At the r2SCAN level, rutile-type CaBr2 shows a melting point of 944.4 K. In experiments on it, the melting point is 1015 K (CRC Handbook value).
According to r2SCAN, KInTe2 in I4/mcm has a melting point of 880.8 K.
According to r2SCAN, CoB in Pnma (at a pressure of 5 GPa) has a melting point of 1924 K. In the lab, CoB (Pnma) at ambient pressure shows a melting point of 1733 K.
According to r2SCAN, rock salt NaI has a melting point of 848.1 K. Experimentally, it has a melting point of 661 °C (crystal containing minor NaI dihydrate, differential thermal analysis).
At the r2SCAN level, B1 KCl (at a pressure of 2 GPa) shows a melting point of 1219 K. Experiment gives KCl (cubic, Fm-3m) at ambient pressure a melting point of 1045 K.
According to r2SCAN, tiemannite (HgSe) has a melting point of 922.4 K. Experiment gives it a melting point of 1072 K (handbook value).
According to r2SCAN, antifluorite Rb2Se in Fm-3m has a melting point of 950.0 K. In experiments on it, the melting point is 733 °C (antifluorite).
At the r2SCAN level, B1 RbCl (at a pressure of 1 GPa) shows a melting point of 1068 K. In experiments on RbCl (cubic, Fm-3m) at ambient pressure, the melting point is 718 °C.
At the r2SCAN level, AgInTe2 in I-42d shows a melting point of 919.9 K. When AgInTe2 (I-42d) is measured, the melting point is 960 K (chalcopyrite).
At the r2SCAN level, LiI in Fm-3m shows a melting point of 573.0 K. Experiment gives it a melting point of 469 °C (cubic).
According to r2SCAN, sphalerite-type CdSe has a melting point of 1400 K. When CdSe (P63mc) is measured, the melting point is 1531 K (handbook value).
At the r2SCAN level, chalcopyrite CdGeAs2 shows a melting point of 956.6 K. Measurements on it find a melting point of 938 K (chalcopyrite).
At the r2SCAN level, InI in Cmcm (at 1.5 GPa) shows a melting point of 649.3 K. In the lab, InI (Cmcm) at ambient pressure shows a melting point of 364.4 °C.
According to PBEsol, rhombohedral Sb in R-3m has a melting point of 742.6 K. In experiments on it, the melting point is 630 °C (metallic, hexagonal).
At the r2SCAN level, B1 CaS shows a melting point of 2698 K. In the lab, it shows a melting point of 2525 °C (cubic).
According to r2SCAN, 2H-ZnS has a melting point of 1843 K. When ZnS (phase not stated) is measured, the melting point is 1722 °C.
At the r2SCAN level, rutile MgF2 in P42/mnm shows a melting point of 1514 K. Measurements on MgF2 (P42/mnm) find a melting point of 1266 °C.
According to r2SCAN, ellisite (Tl3AsS3) (at a pressure of 2 GPa) has a melting point of 817.0 K. Experiment gives Tl3AsS3 (R3m) a melting point of 295 °C (incongruent, decomposes on fusion, freezing-point curves).
According to r2SCAN, rock-salt LiCl in Fm-3m has a melting point of 800.2 K. Experiment gives it a melting point of 606 °C.
According to r2SCAN, TlBiS2 in R-3m has a melting point of 1019 K. In experiments on TlBiS2 (R-3m), the melting point is 1013 K.
At the r2SCAN level, c-Si shows a melting point of 1781 K. Experimentally, Si (Fd-3m) has a melting point of 1412 °C (crystalline).
According to r2SCAN, rock salt MgO has a melting point of 3151 K. In the lab, MgO (Fm-3m) shows a melting point of 2800 °C (approximate).
According to r2SCAN, matlockite (PbFCl) in P4/nmm has a melting point of 820.5 K. Experimentally, PbFCl (P4/nmm) has a melting point of 874 K (PbFCl type).
According to PBEsol, rock-salt PbTe in Fm-3m (at 1.5 GPa) has a melting point of 1191 K. In the lab, PbTe (altaite, Fm-3m) at ambient pressure shows a melting point of 917 °C.
According to r2SCAN, bromargyrite (AgBr) (at a pressure of 6 GPa) has a melting point of 898.9 K. Experiment gives AgBr (bromargyrite, Fm-3m) at ambient pressure a melting point of 430 °C.
At the r2SCAN level, rock salt SnTe (at a pressure of 1.5 GPa) shows a melting point of 1018 K. Measurements on SnTe (rock salt, Fm-3m) at ambient pressure find a melting point of 807 °C.
According to r2SCAN, rock salt CaO in Fm-3m has a melting point of 2945 K. When it is measured, the melting point is 2927 °C (lime).
According to r2SCAN, zinc-blende MgSe in F-43m has a melting point of 1579 K. In the lab, MgSe (rock salt, Fm-3m) shows a melting point of 1560 K.
At the PBEsol level, Cu2O in Pn-3m (at a pressure of 6 GPa) shows a melting point of 917.0 K. As measured, Cu2O (cubic, Pn-3m) at ambient pressure has a melting point of 1230 °C, or 1503 K.
According to r2SCAN, rock salt BaS in Fm-3m (at a pressure of 1.5 GPa) has a melting point of 2551 K. In the lab, BaS (Fm-3m) at ambient pressure shows a melting point of 2227 °C.
At the PBEsol level, chalcopyrite CuInS2 shows a melting point of 1132 K. When it is measured, the melting point is 1400 K (chalcopyrite).
At the PBEsol level, galena (PbS) shows a melting point of 1321 K. In experiments on it, the melting point is 1110 °C.